Calculated properties

[OFR2] cubic In3S4 [P-43m]: volume = 26.9 Å³/atom; vs observed: In3S4 (Fd-3m): volume 22.02 Å³/atom (diffraction)